1. alpha-Mn3O4: r²SCAN+rVV10 isotropic shear modulus 47.0 GPa, isotropic Young's modulus 128 GPa, isotropic Poisson's ratio 0.358, elastic constant C11 272 GPa, elastic constant C12 94.8 GPa, elastic constant C13 114 GPa
2. RhAs3 [Im-3]: PBE+D3 isotropic shear modulus 77.0 GPa, isotropic Young's modulus 192 GPa, isotropic Poisson's ratio 0.249, elastic constant C11 239 GPa, elastic constant C12 71.5 GPa, elastic constant C13 71.5 GPa
3. hexagonal close-packed Y: B3LYP isotropic shear modulus 26.1 GPa, isotropic Young's modulus 64.2 GPa, isotropic Poisson's ratio 0.231, elastic constant C11 82.6 GPa, elastic constant C12 28.6 GPa, elastic constant C13 18.0 GPa; vs experimental value: shear modulus = 25.6 GPa (hexagonal), Young's modulus = 64.8 GPa (hcp), Poisson's ratio = 0.246 (hcp), C11 = 77.9 GPa (295 K, measured values compiled by Hearmon), C12 = 28.5 GPa (hcp, single crystal, 350 K), C13 = 21 GPa (hcp, single crystal, 350 K)
4. Lu2O3 [Ia-3]: r²SCANh isotropic shear modulus 76.3 GPa, isotropic Young's modulus 198 GPa, isotropic Poisson's ratio 0.300, elastic constant C11 252 GPa, elastic constant C12 122 GPa, elastic constant C13 122 GPa; vs experimental value: shear modulus = 69.31 GPa (Mn2O3 type, polycrystal, 293 K, 96% dense, resonance), Young's modulus = 178 GPa (ceramic), Poisson's ratio = 0.287 (293 K)
5. YB6 [Pm-3m]: r²SCAN isotropic shear modulus 84.2 GPa, isotropic Young's modulus 218 GPa, isotropic Poisson's ratio 0.296, elastic constant C11 480 GPa, elastic constant C12 28.2 GPa, elastic constant C13 28.2 GPa; vs experimental value: Young's modulus = 383 GPa
6. NaCl-type NaBr: LDA isotropic shear modulus 14.3 GPa, isotropic Young's modulus 36.3 GPa, isotropic Poisson's ratio 0.273, elastic constant C11 57.6 GPa, elastic constant C12 11.1 GPa, elastic constant C13 11.1 GPa; vs experimental value: shear modulus = 11 GPa (cubic, 293 K, polycrystal average from single-crystal data), Young's modulus = 29 GPa, Poisson's ratio = 0.26 (cubic, polycrystal, 293 K), C11 = 38.7 GPa (rock-salt, single crystal, 293 K), C12 = 10.13 GPa (NaCl type, single crystal, 298 K, adiabatic)
7. C15 ZrCr2: r²SCAN+D4 isotropic shear modulus 58.1 GPa, isotropic Young's modulus 138 GPa, isotropic Poisson's ratio 0.184
8. rock-salt CaO [Fm-3m]: optB86b-vdW isotropic shear modulus 80.3 GPa, isotropic Young's modulus 195 GPa, isotropic Poisson's ratio 0.214, elastic constant C11 229 GPa, elastic constant C12 56.1 GPa, elastic constant C13 56.1 GPa; vs experimental value: shear modulus = 80.59 GPa (B1), Young's modulus = 200 GPa (ceramic), Poisson's ratio = 0.21 (isotropic average of measured elastic constants), C11 = 226 GPa, C12 = 57.7 GPa (lime, single crystal, 298 K)
9. lillianite Pb3Bi2S6: MS2 isotropic shear modulus 12.5 GPa, isotropic Young's modulus 34.9 GPa, isotropic Poisson's ratio 0.391, elastic constant C11 95.4 GPa, elastic constant C12 41.1 GPa, elastic constant C13 31.3 GPa
10. MnB4 [P21/c]: PBE0 isotropic shear modulus 281 GPa, isotropic Young's modulus 639 GPa, isotropic Poisson's ratio 0.136, elastic constant C11 590 GPa, elastic constant C12 81.6 GPa, elastic constant C13 111 GPa
11. cubic CeO2: rVV10 isotropic shear modulus 71.4 GPa, isotropic Young's modulus 188 GPa, isotropic Poisson's ratio 0.318, elastic constant C11 323 GPa, elastic constant C12 97.6 GPa, elastic constant C13 97.6 GPa; vs experimental value: shear modulus = 82.7 GPa (cubic fluorite, ceramic, ultrasonic shear sound speed and XRD density), Young's modulus = 249 GPa (fluorite, polycrystal, 298 K), Poisson's ratio = 0.311 (cubic), C11 = 403 GPa (fluorite, single crystal, 298 K), C12 = 105 GPa (fluorite, single crystal, 298 K)
12. sillenite-type Bi12TiO20: PBE+D3 isotropic shear modulus 32.7 GPa, isotropic Young's modulus 82.8 GPa, isotropic Poisson's ratio 0.265, elastic constant C11 122 GPa, elastic constant C12 27.0 GPa, elastic constant C13 27.0 GPa; vs experimental value: C11 = 112 GPa (295 K, piezoelectric resonance), C12 = 26 GPa (295 K, piezoelectric resonance)